Crystal & Symmetry & System & Method & Remark & Result & experiment \\
\hline
TiSi$_{4}$TaC$_{6}$ & #156 & - & DFT (PBEsol) & doubtful & phonon resistivity ρ$_{ph}$ perpendicular to c at room temperature 106.1 μΩ cm; c-axis resistivity due to electron-phonon scattering at room temperature 2514 μΩ cm; e-ph coupling constant 0.539; average distance an electron travels between collisions at room temperature 2.809 nm & - \\
L12 TaRh3 & Pm-3m & - & rVV10 & without LO-TO splitting & highest phonon wavenumber at q = 0 (without LO–TO splitting) 219 1/cm & - \\
HfTaO4 & I41md & on the lattice of HfVO4 & HSE06 hybrid DFT & doubtful: the run may have ended in a false, metastable or unconverged electronic or spin state & average DOS within approximately ±0.4 eV of the Fermi level 0.351 states/eV per atom & - \\
Cd4ZnS2Te3 & R3m & - & HSE06 hybrid DFT & - & cell volume per atom 29.9 Å³ per atom & - \\
ordered In$_{0.5}$Al$_{0.5}$Sb & #21 & - & DFT (PBEsol) & without LO-TO splitting & highest phonon wavenumber at q = 0 (without LO–TO splitting) 261 1/cm & - \\
LiSbSe$_{2}$ & #166 & - & r2SCAN meta-GGA & - & computed E$_{gap}$ 0.88 eV & - \\
Ba$_{2}$CuZnSn$_{2}$ & #187 & - & DFT (PBEsol) & doubtful & ω$_{p}$ ∥ c 0.439 eV; product of resistivity and electron mean free path along the c direction 1078 10⁻¹⁶ Ω m² & - \\
ordered Cs$_{0.75}$Rb$_{0.25}$AsH & #1 & - & TASK & - & computed E$_{gap}$ 1.94 eV & - \\
HfZrN & Cmmm & - & optB86b-vdW & doubtful: it includes the strain energy of another functional's geometry & formation energy -1.39 eV atom⁻¹ & - \\
NbMo$_{4}$ & #69 & - & r2SCAN+SOC & - & computed E$_{gap}$ 0.00 eV & - \\
Ta$_{4}$CN & #164 & - & SevenNet-l3i5 (machine-learned potential) & without LO-TO splitting & highest phonon wavenumber at q = 0 (without LO–TO splitting) 655 1/cm & - \\
NbRh$_{2}$Al & #123 & - & HSE06 hybrid DFT & - & average DOS within approximately ±0.2 eV of the Fermi level 0.406 states/eV per atom; Fermi velocity averaged over the Fermi surface 7.489 10⁵ m/s & - \\
Zr$_{3}$Ti$_{3}$CoSe$_{2}$ & #189 & - & HSE06 hybrid DFT & doubtful: it includes the strain energy of another functional's geometry & formation energy -0.76 eV atom⁻¹ & - \\
Ruddlesden-Popper Ba$_{2}$ZrO$_{4}$ & #139 & -4.5% equibiaxial strain in (001) & RS-DDH+SOC & - & computed E$_{g}$ (direct) 5.463 eV & - \\
WAu3 & P63/mmc & - & DFT-LDA & - & cell volume per atom 16.3 Å³ per atom & - \\
SrSbPO6 & P312 & - & HISS & - & computed E$_{g}$ (direct) 6.569 eV & - \\
BaMnSO & P21/m & - & DFT (PBEsol) & - & a-axis length 6.659 angstrom; length of lattice vector b 6.020 angstrom; lattice parameter c 7.935 angstrom; D$_{calc}$ 5.260 g/cm^3; average nearest-neighbor distance ⟨d$_{NN}$⟩ 2.264 angstrom; β (conventional cell) 107.4 ° & - \\
Pb3CdSe2Te2 & R3m & - & HSE06 hybrid DFT & - & computed E$_{gap}$ 1.27 eV & - \\
TaNO & #12 & - & r2SCAN meta-GGA & - & shortest center-to-vertex distance in the N coordination polyhedron 1.910 angstrom; maximum first-shell bond length around nitrogen 2.209 angstrom & - \\
LaSeF & #194 & - & HISS+SOC & - & computed E$_{gap}$ 2.85 eV & band gap = 2.81 eV (powder, diffuse reflectance) \\
VMoSi$_{2}$ & #25 & with the lattice vectors of TiMoSi$_{2}$ & r2SCAN+rVV10 & - & average DOS within approximately ±0.2 eV of the Fermi level 0.695 states/eV per atom; Fermi velocity averaged over the Fermi surface 4.305 10⁵ m/s; polarization-averaged intraband plasma energy 5.483 eV; orientation-averaged ρλ product 8.922 10⁻¹⁶ Ω m² & - \\
MgRhZn & P-62m & - & PET-MAD-S 1.6 (machine-learned potential) & - & K$_{0}$ 105 GPa & - \\
ScBiS & P4/nmm & - & LAK & - & average DOS within approximately ±0.2 eV of the Fermi level 0.100 states/eV per atom & - \\
AuInSn & #131 & - & DFT (PBEsol) & - & lowest zone-centre optic mode frequency (negative when imaginary) 49.46 1/cm; phonon resistivity ρ$_{ph}$ perpendicular to c at room temperature 12.49 μΩ cm; c-axis resistivity due to electron-phonon scattering at room temperature 13.66 μΩ cm; e-ph coupling constant 0.458; average distance an electron travels between collisions at room temperature 10.50 nm & - \\